DFT results

Compound	Space group	Case	Functional	Remark	Result	measured
Hf4WN5	I4/mmm, no. 139	-	PBE	-	density 14.12 g/cm³; mean distance to the nearest neighbour 2.222 Å; lattice constant a 3.176 Å; lattice constant c 22.57 Å; mean distance from the W site to its 6 nearest neighbours 2.253 Å	-
Sc2RuBiO6	R3	-	PBE	-	volume 12.8 Å³/atom	-
yttrium orthotantalate	P2_1, no. 4	-	PBEsol	-	bulk modulus 166 GPa	-
GaAl4Sb5	Cm	-2.4% biaxial strain in the (100) plane	PBE	-	volume 29.2 Å³/atom	-
Mg2NCl	R-3m	+1.5% shear strain between [11-20] and [1-100]	LDA	-	calculated band gap 2.14 eV	-
ordered CoGe0.25Si0.75	R3, no. 146	biaxially strained by +3% in the (0001) plane	PBEsol	-	volume 11.4 Å³/atom	-
L12 Pt3Ag	Pm-3m, no. 221	biaxially strained by +1% in the (110) plane	PBEsol	without LO-TO splitting	top optical phonon 205 cm-1	-
TiW	Cmmm, no. 65	-	WC	-	density of states within about 0.2 eV of the Fermi level 1.355 states/eV per atom; mean Fermi velocity 4.161 10⁵ m/s	-
ordered InGa0.5Al0.5O3	P-6m2, no. 187	biaxially strained by -2.25% in the (0001) plane	GW (G₀W₀@PBE)	-	calculated smallest direct gap 4.075 eV	-
FePt3Ni2	P2/m, no. 10	-	EAM (force field)	-	shear modulus (Hill average) 54.70 GPa; Young's modulus (Hill average) 151.1 GPa; Poisson's ratio (Hill average) 0.381; longitudinal speed of sound in a polycrystal 4.150 km/s; transverse speed of sound in a polycrystal 1.817 km/s; elastic Debye temperature 262.0 K	-
CdBeH2F2	Cmmm, no. 65	-	rev-vdW-DF2	-	energy of formation -1.24 eV/atom	-
KBiZr2O6	C2/m, no. 12	-	PBE	-	mean electron mass 1.33 m_e	-
LiNbS2	P-3m1, no. 164	-	SevenNet-0 (machine-learned potential)	-	volume 15.9 Å³/atom	LiNbS2 (P63/mmc): volume 15.49 Å³/atom (diffraction)
WSeTe	Pm, no. 6	biaxially strained by -1% in the (001) plane	r²SCAN	-	density of states within about 0.4 eV of the Fermi level 0.237 states/eV per atom	-
silicon dioxide	I4_1/amd, no. 141	-	MACE-MPA-0+D3(BJ) (machine-learned potential)	-	energy relative to the C2/c structure 175.2 meV/atom	-
B2 TiRu	Pm-3m, no. 221	uniaxial [110] strain of -2.4%	PW91	without LO-TO splitting	top optical phonon 228 cm-1	-
Pb2AsTaO6	Amm2	+2% uniaxial strain along [001]	PBEsol	-	longest distance from As to its first shell of neighbours 1.793 Å; mean transverse strain -0.219 %	-
KLaZr2Se6	P4/mmm, no. 123	under an applied pressure of 3 GPa	AM05	-	calculated band gap 0.00 eV	-
Fe2CoNi3B6	Amm2	-1.5% biaxial strain in the (010) plane	PBEsol	-	lattice constant a 2.952 Å; lattice constant b 8.709 Å; lattice constant c 7.153 Å; density 7.432 g/cm³; mean distance to the nearest neighbour 1.920 Å; shortest distance from Co to its first shell of neighbours 2.050 Å	-
CoPdSi4	R-3m	-1% uniaxial strain along [0001]	AM05	doubtful: the average over energy may be far from the value at the Fermi level itself, and can even change the other way	density of states within about 0.4 eV of the Fermi level 0.227 states/eV per atom	-
tantalum(V) oxide	Pmmn, no. 59	biaxially strained by -0.5% in the (001) plane	PBE	-	energy relative to the unstrained cell 1.186 meV/atom; mean in-plane stress, positive in tension -2.406 GPa	-
CSi3O8	C2/m, no. 12	-	LDA	-	hole mass (harmonic mean over directions) 1.438 m_e	-
NbMn2 Laves phase	-	-	PBE	-	density of states within about 0.4 eV of the Fermi level 1.434 states/eV per atom	-
ordered In0.25Ga0.5Al0.25P	Pm, no. 6	-	GFN1-xTB (tight binding)	-	volume 22.9 Å³/atom	-